[PBEsol] CdGeTe4Tl2 in I-42m, (100) surface plane, 4.2 Å thick film: ionization energy = 5.1 eV
[PBE0@PBE] cesium magnesium chloride in P6_3/mmc, (10-10) surface plane, 12.5 Å thick film: ionization energy = 7.6 eV
[r²SCAN] alpha-cristobalite GeO2 in P41212, (001) surface, 7.2 Å film: ionization energy = 8.3 eV
[PBE+D3(BJ)] sphalerite (zinc sulfide), (110) surface plane, 3.8 Å thick film: ionization energy = 6.1 eV; vs experiment: ionisation energy = 7.5 eV ((110) face, photoemission)
[LAK] ordered Sn0.5Si0.5O2 in Cmmm, (010) surface plane, 12.9 Å thick film: ionization energy = 7.6 eV
[PBEsol] InAlN2, (11-20) film, about 8 Å thick (on the ordered crystal's own axes), with Ga for the outermost In: ionization energy = 5.6 eV
[r²SCAN] ordered Hf0.25Zr0.25Ti0.5O2 in Imm2, (010) surface plane, 10.1 Å thick film: ionization energy = 7.4 eV
[PBE+D3] AuAlSe2 in Pmn21, sheet, 1 layer (remark: doubtful): ionization energy = 5.2 eV
[r²SCAN] AlGaInP3 in Imm2, (010) surface plane, 6.0 Å thick film: ionization energy = 5.6 eV
[HSE06@PBE] gallium niobate in C2/m, (001) surface plane, 6.3 Å thick film: ionization energy = 8.1 eV
[optB86b-vdW] diamond cubic Si in Fd-3m, (001) surface, 9.6 Å film, hydrogen-capped: ionization energy = 5.2 eV
[optB88-vdW] berndtite (tin disulfide) in P-3m1, atomically thin sheet, 1 monolayer: ionization energy = 7.3 eV; vs experiment: SnS2 (P-3m1): ionisation energy = 6.44 eV (single crystal, 300 K, slight surface contamination, possible band bending, XPS)
[HSEsol] zinc-blende cadmium selenide in F-43m, (110) surface plane, 6.6 Å thick film: ionization energy = 6.3 eV; vs experiment: CdSe (wurtzite, P63mc): ionisation energy = 6.62 eV ((110) face, photothreshold)
[rSCAN] LiScO2 in P41212, (001) surface, 9.9 Å film: ionization energy = 5.3 eV
[PBE] Pb2S2SeSn in P3m1, (11-20) surface plane, 4.3 Å thick film: ionization energy = 4.6 eV
[PBEsol] Al3As6Ga2In in Cm, (010) surface plane, 12.2 Å thick film: ionization energy = 5.2 eV
[LDA] ordered Ge0.5Si0.5O2 in I4_1md, (110) surface plane, 8.6 Å thick film: ionization energy = 8.7 eV
[HSE06@PBE] antifluorite lithium oxide, (110) surface plane, 4.9 Å thick film: ionization energy = 6.0 eV
[PBE] LaOS in Cmce, (110) surface plane, 8.1 Å thick film: ionization energy = 3.8 eV
[PBE] ordered In0.4Ga0.4Al0.2As in R3m, (11-20) surface plane, 6.3 Å thick film: ionization energy = 5.1 eV
[PBEsol] LiNOSi in Pca2_1, (100) surface plane, 10.4 Å thick film: ionization energy = 6.0 eV
[PBEsol] carbon in Fd-3m, (111) surface plane, film thickness: 22.7 Å, termination: H: ionization energy = 3.4 eV
[PBEsol] GeSb2SeTe3, atomically thin sheet (remark: doubtful): ionization energy = 4.3 eV
[PBE+D3] SnSSe in P21/m, sheet, 1 layer: ionization energy = 6.4 eV